compound & symmetry & case & theory & remark & result & lab value \\
\hline
ScIrGa2 & Cmcm, No. 63 & under 6 GPa & PET-OMat-S (machine-learned potential) & without LO-TO splitting & highest zone-center phonon 242 cm-1 & - \\
VPd2Cu & P4/mmm, No. 123 & - & r²SCAN & - & formation energy -0.2 eV/atom & - \\
pyrochlore Lu2Zr2O7 & - & - & HSE06 & - & volume 13 Å³/atom & - \\
Sr3STe2 & P-3m1, No. 164 & - & r²SCAN & - & density 4.458 g/cm³; mean distance to the nearest neighbour 3.214 Å; lattice constant a 4.578 Å; lattice constant c 11.29 Å; mean distance from the Sr site to its 6 nearest neighbours 3.247 Å & - \\
MgMoIr2 & P4/mmm, No. 123 & - & PET-OMat-S (machine-learned potential) & without LO-TO splitting & highest zone-center phonon 308 cm-1 & - \\
Sc2NbSi2 & P4/mbm & - & SevenNet-l3i5 (machine-learned potential) & - & shear modulus (Hill average) 59.57 GPa; Young's modulus (Hill average) 154.2 GPa; elastic constant C11 224.0 GPa; elastic constant C12 107.1 GPa; elastic constant C13 85.72 GPa; elastic constant C33 149.8 GPa & - \\
WMo2 & P-1, No. 2 & +3% equibiaxial strain in (010) & EAM (force field) & without LO-TO splitting & highest zone-center phonon 275 cm-1 & - \\
La2PtGa & P4/mmm, No. 123 & - & r²SCAN & - & formation energy -0.9 eV/atom & - \\
PdCuGa2 & P4/mmm & - & AM05 & - & formation energy -0.3 eV/atom & - \\
Sc2S & P-3m1 & +3.6% uniaxial strain along [1-100], other dimensions held & HSE06 & without LO-TO splitting & highest zone-center phonon 328 cm-1 & - \\
Nb4InSiC2 & P-6m2, No. 187 & - & WC & - & theoretical band gap 0.0 eV & - \\
Au2AgInSb & P3m1 & - & HSE06 & doubtful: it relaxed to a cell whose proportions differ from the given one's by over 8% & volume 23 Å³/atom & - \\
β-ZrSi & Cmcm & +2% biaxial strain in the (010) plane & WC & doubtful & mean Fermi velocity 4.119 10⁵ m/s & - \\
cotunnite-type calcium difluoride & - & - & MS-PBEl & - & volume 13 Å³/atom & CaF2 (Fm-3m): volume = 13.59 Å³/atom (298 K, diffraction) \\
RuSn2 & I4/mcm & - & PBEsol & without LO-TO splitting & highest zone-center phonon 235 cm-1 & - \\
Cu2ZrCl6 & R-3, No. 148 & - & TM & doubtful & hole mass (harmonic mean over directions) 2.302 m_e & - \\
Cu2CdTiS4 & I-42m, No. 121 & - & PBEsol+DMFT & - & largest lasting moment of a d shell in the paramagnet 0.014 μB; largest instantaneous moment of a d shell 1.474 μB & - \\
LaCoSi3 & I4mm, No. 107 & - & MS1 & - & theoretical band gap 0.0 eV & - \\
Ni3SnN & Pm-3m, No. 221 & -1.5% equibiaxial strain in (111) & HSE06 & - & volume 11 Å³/atom & - \\
FePd2Cu & P4/mmm & +0.75% uniaxial strain along [001] & optPBE-vdW & - & density of states within about 0.2 eV of the Fermi level 0.711 states/eV per atom; mean Fermi velocity 4.267 10⁵ m/s; spin polarisation near the Fermi level -55.91 %; largest spin moment on one atom 3.004 μB; energy relative to the unstrained cell 0.079 meV/atom; uniaxial stress, positive in tension 0.462 GPa & - \\
Ba2TiMnO6 & Fm-3m & - & PBEsol & not the ground state; doubtful & hole mass (harmonic mean over directions) 3.909 m_e & - \\
TeAsCl & P63mc & - & r2SCAN+D3(BJ) & without LO-TO splitting & highest zone-center phonon 263 cm-1 & - \\
NiAgAl2 & Fm-3m, No. 225 & - & HSE06 & - & lowest optical phonon at the zone centre (negative if imaginary) 111.0 cm⁻¹ & - \\
In3AlP2As2 & Amm2, No. 38 & - & r2SCAN+D3(BJ) & - & volume 25 Å³/atom & - \\